Computed values

orthorhombic Al₂W₃O₁₂ [Pbcn] by PBE+D3 (remark: D3 may have made this false) → a 12.638 Å, length of lattice vector b 9.116 Å, unit-cell edge length c 9.196 Å
C40 NbSi₂ [P6₂22] by PET-OMat (a learned potential that was trained on PBE), at its own relaxed structure and not DFT's → E_f -0.5 eV per atom; vs lab value: formation enthalpy -32.1 kcal/mol, or -0.464 eV/atom (298 K)
hcp Co [P63/mmc] by revPBE → elastic stiffness c33 384 GPa, elastic stiffness c44 90.0 GPa, elastic stiffness c66 88.8 GPa; vs lab value: C33 358.1 GPa (single crystal, 300 K), C44 75.5 GPa (hexagonal, single crystal, adiabatic), C66 70.6 GPa (hexagonal, single crystal, 298 K)
cubic BaF₂ [Fm3̄m] by GGA-PBE → elastic stiffness c33 87.5 GPa, elastic stiffness c44 23.2 GPa, elastic stiffness c66 23.2 GPa; vs lab value: C44 25.42 GPa
β-Na₂S₂ by r2SCAN0 → theoretical E_g 3.3 eV
SrFe12O19 [P63/mmc] by HSE → net magnetization 0.6 μ_B/atom; vs lab value: saturation moment per atom 0.631 μB (M-type hexagonal ferrite, low temperature)
B2 LuIr by PBE+D3 → net magnetization 0.0 μ_B/atom
orthorhombic Li₄GeS₄ [Pnma], using the r²SCAN-relaxed structure by G0W0 from r2SCAN → theoretical minimum direct band gap 4.66 eV; vs lab value: band gap 4.13 eV (orthorhombic)
CsCl-type CsAu [Pm-3m] by vdW-DF2 → a 4.452 Å; vs lab value: a = 4.262 Å (CsCl type)
pyrite-type OsS2 [Pa-3] by revTPSS → volume 15 Å3/atom; vs lab value: volume 14.79 Å³/atom (diffraction)
cubic MgCr₂O₄ [Fd3̄m] by PBE0 (remark: in its own antiferromagnetic order) → net magnetization 0.0 μ_B/atom
delta3-MoN by PBE+D3 → spin moment at the Mo site 0.00 μ_B
tetragonal Fe₂B by r²SCAN → a 5.091 Å, unit-cell edge length c 4.234 Å; vs lab value: a = 5.078 Å (CuAl2 type)
NaCl-type BaO by PET-MAD, harmonic, on a structure that the potential relaxed and DFT didn't (remark: without LO-TO splitting) → highest Γ-point phonon frequency 121 cm^-1; vs lab value: highest zone-centre phonon 146 cm⁻¹ (infrared TO mode)
chalcopyrite AgAlS₂ by r2SCAN0 → theoretical E_g 4.2 eV; vs lab value: band gap 3.13 eV (chalcopyrite)
monoclinic K₂CuGa₃Se₆ [C2/c] by rev-vdW-DF2 → E_f -0.8 eV per atom
α-V₂O₅ by revPBE (remark: it relaxed far from the starting structure) → theoretical E_g 2.1 eV; vs lab value: optical gap 2.47 eV (orthorhombic alpha-V2O5, powder, UV-Vis absorption)
hP12-WB2 [P63/mmc] by r2SCAN+D3 → incompressibility 344 GPa; vs lab value: bulk modulus 349 GPa (powder, ultrasonic)
hexagonal VSi₂ by LAK → net magnetization 0.1 μ_B/atom
hexagonal Y₅Sn₃ [P6₃/mcm] by HSEsol → a 8.869 Å, unit-cell edge length c 6.507 Å; vs lab value: a = 8.902, c = 6.536 Å (precipitate in Ti alloy)
A15 V3Si [Pm-3n] by optB88-vdW → elastic stiffness c33 226 GPa, elastic stiffness c44 60.7 GPa, elastic stiffness c66 60.7 GPa; vs lab value: C44 81 GPa (300 K)
CsTa3O6(SeO3)2 [P-3m1] by r2SCANh → theoretical minimum direct band gap 4.03 eV
orthorhombic Ba₃Dy₂P₄S₁₆ [Pbcn] by HSEsol → volume 24 Å3/atom; vs lab value: volume 24.72 Å³/atom (293 K, diffraction)
cubic TmPt₂ [Fd3̄m] by optB88-vdW → E_f -1.1 eV per atom